Simulation summary

- cubic perovskite SnBaO3: r2SCAN+rVV10 longitudinal speed of sound 6.49 km/s, transverse speed of sound 3.82 km/s, Debye temperature 524 K; vs observed: longitudinal speed of sound = 6373 m/s, or 6.373 km/s (ceramic, 95% dense, ultrasonic pulse-echo), transverse speed of sound = 3333 m/s (cubic, single crystal, 298 K), Debye temperature = 497 K (single crystal, calorimetric, flux-grown, undoped)
- Ni3Sn-type Al3La (P63/mmc): r2SCAN+rVV10 lattice constant a 6.707 Å, lattice constant c 4.564 Å; vs observed: a = 6.662, c = 4.609 Å (hexagonal, Mg3Cd type)
- PtGd (Pnma): PBEsol (remark: in its own antiferromagnetic order) net moment 0.00 μB/atom; vs observed: net moment = 3.35 μB/atom (at 4.2 K, from the spontaneous magnetisation)
- skutterudite Ru4LaP12: r2SCAN+D4 lattice constant a 8.061 Å; vs observed: a = 8.056 Å (filled skutterudite, Sn flux grown)